Calculated properties

[PBEsol] ordered CdSe0.25Te0.75 (R3m, rhombohedral), substitutional vanadium on the Cd site (site 1 of 4), V doping level: 25%: net μ_spin per cell = 2.959 μB, largest local magnetic moment (spin contribution) = 2.446 μB
[PBE+D3(BJ)] InGaPSb (P3m1, trigonal), (11-20) surface plane, slab thickness = 6.4 Å: electron affinity (EA) = 4.4 eV
[HSE06] Al4PAs2Sb (Cm, monoclinic), (010) surface plane, slab thickness = 10.2 Å: electron affinity (EA) = 4.4 eV
[PBE] CoPdSi2 (P2_1, monoclinic), (100) surface plane, slab thickness = 9.3 Å: work function φ = 4.6 eV
[PBE] AgCuAs2S2 (Pmn2_1, orthorhombic), neutral Ag vacancy (V_Ag), supercell size: 24 atoms (remark: doubtful): D(E) averaged from about 0.4 eV below to about 0.4 eV above EF = 0.180 states/eV per atom
[PBEsol] CoNiSi4 (R-3m, rhombohedral), substitutional Al on the Si site (Al_Si) (10-fold site), 1/16 substitution: substitution energy E_sub = 0.1 eV
[MACE-MPA-0+D3(BJ) (machine-learned potential)] ordered Sn0.5Si0.5O2 (I4_1/amd, tetragonal): highest zone-center phonon frequency of the computed cell = 968.7 cm^-1
[PBE+rVV10L] Bi2Te3 (R-3m), sheet, 1 layer: theoretical band gap = 1.0 eV; vs measured: Bi2Te3 (R-3m): band gap 0.5 eV (film, 1 layer, In situ ARPES)
[PBE] ordered W0.75Mo0.25 (Cmmm, orthorhombic): D(E) averaged from about 0.4 eV below to about 0.4 eV above EF = 0.524 states/eV per atom
[PBE] AlBP2 (P3m1, trigonal), (11-20) surface plane, slab thickness = 7.0 Å: ionization potential = 5.2 eV
[PBE] Ti3MoCo2 (Fmm2, orthorhombic): unit-cell parameter a = 4.952 Å, lattice parameter b = 8.594 Å, cell parameter along the c axis = 8.107 Å, density ρ = 6.882 g/cm3, nearest-neighbor distance averaged over all atoms = 2.515 Å, shortest interatomic distance = 2.476 Å
[r2SCAN+D3(BJ)] NbMoS3Se (P3m1, trigonal), substitutional P on the S site (P_S) (site 1 of 3), 1/12 substitution (remark: doubtful: the cells may differ in a second way, such as a distortion that only some of them made, so their differences needn't come from the stated change): D(E) averaged from about 0.4 eV below to about 0.4 eV above EF = 0.407 states/eV per atom